DFT results

We ran GGA-PBEsol on Rh<sub>3</sub>Mo<sub>2</sub> (I4/mmm, no. 139) and found that its formation energy from the elements is 0.07 eV atom⁻¹.
We ran MACE-MPA-0 (machine-learned potential) on In<sub>4</sub>B<sub>2</sub>N<sub>3</sub>As<sub>3</sub> (P3m1, no. 156) (remark: doubtful: it relaxed to a cell whose proportions differ from the given one's by over 8%) and found that its formation energy from the elements is 0.36 eV atom⁻¹.
When 2H-MoTe2 (P63/mmc) is calculated with r2SCAN+rVV10, the formation energy from the elements is -0.30 eV atom⁻¹. Measurements on MoTe2 (P21/m) find a formation enthalpy of -84 kJ/mol (powder, 298.15 K, quoted from O'Hare and Hope).
When Ni<sub>2</sub>Pd<sub>2</sub>TiZr<sub>2</sub>As<sub>4</sub> (Pm, no. 6) is calculated with GGA-PBEsol, the formation energy from the elements is -0.84 eV atom⁻¹.
We ran OFR2 on Fe7Al (Fm-3m) and found that its formation energy from the elements is 0.01 eV atom⁻¹.
When Y<sub>4</sub>S<sub>3</sub>O<sub>4</sub> (Amm2, no. 38) is calculated with LDA (remark: doubtful: it includes the strain energy of another functional's geometry), the formation energy from the elements is -3.22 eV atom⁻¹.
We ran MACE-MPA-0 (machine-learned potential) on Eu<sub>2</sub>O<sub>2</sub>S (P-3m1, no. 164) and found that its formation energy from the elements is -2.57 eV atom⁻¹.
When Sc6TeS4 (C2/m) is calculated with LDA (remark: doubtful: it includes the strain energy of another functional's geometry), the formation energy from the elements is -1.80 eV atom⁻¹.
When Sr2Zn7Al (P-4m2) is calculated with SevenNet-0 (machine-learned potential), the formation energy from the elements is -0.25 eV atom⁻¹.
We ran AM05 on CdSnSSe (P2/m, no. 10) (remark: doubtful: it includes the strain energy of another functional's geometry) and found that its formation energy from the elements is -0.40 eV atom⁻¹.
When silver aluminum telluride (AgAlTe<sub>2</sub>) (I-42d, no. 122) is calculated with r²SCAN, the formation energy from the elements is -0.44 eV atom⁻¹.
We ran WC on TiTa2Mo (P4/mmm) (remark: doubtful: it includes the strain energy of another functional's geometry) and found that its formation energy from the elements is -0.05 eV atom⁻¹.
We ran r²SCAN on ZrSiGe2 (Pmm2) and found that its formation energy from the elements is 0.32 eV atom⁻¹.
We ran PET-OMat-S (machine-learned potential) on Al<sub>7</sub>P<sub>4</sub>Sb<sub>3</sub> (R3, no. 146) and found that its formation energy from the elements is -0.39 eV atom⁻¹.
When TaBiCa<sub>2</sub>O<sub>6</sub> (C2/m, no. 12) is calculated with r²SCAN, the formation energy from the elements is -2.77 eV atom⁻¹.
We ran PBEsol+D3 on CuAgAl2S3Te (Pm) (remark: doubtful: it includes the strain energy of another functional's geometry) and found that its formation energy from the elements is -0.59 eV atom⁻¹.
We ran r²SCAN on Al<sub>4</sub>In<sub>2</sub>P<sub>5</sub>Sb (P3m1, no. 156) and found that its formation energy from the elements is -0.50 eV atom⁻¹.
We ran r²SCAN on BaAg2HfTeS2Se (P1) (remark: doubtful: it includes the strain energy of another functional's geometry) and found that its formation energy from the elements is -1.15 eV atom⁻¹.
We ran SCAN on LaSeBr (Pnma, no. 62) (remark: doubtful: it includes the strain energy of another functional's geometry) and found that its formation energy from the elements is -2.30 eV atom⁻¹.
We ran r²SCAN on Co<sub>4</sub>V<sub>3</sub>TaGe<sub>4</sub> (Cm, no. 8) and found that its formation energy from the elements is -0.27 eV atom⁻¹.
When Ta3NbSn2Se12 (P1) is calculated with MACE-MPA-0 (machine-learned potential) (remark: doubtful: it relaxed to a cell whose proportions differ from the given one's by over 8%), the formation energy from the elements is -0.51 eV atom⁻¹.
We ran r2SCAN+rVV10 on Ta<sub>2</sub>TiYO<sub>8</sub> (P2, no. 3) (remark: doubtful: it includes the strain energy of another functional's geometry) and found that its formation energy from the elements is -3.40 eV atom⁻¹.
When Cd3SbI3 (Pm) is calculated with SCAN (remark: doubtful: it includes the strain energy of another functional's geometry), the formation energy from the elements is -0.56 eV atom⁻¹.
We ran r²SCAN on Al<sub>4</sub>Co<sub>2</sub>AgRu (I4/mmm, no. 139) and found that its formation energy from the elements is -0.44 eV atom⁻¹.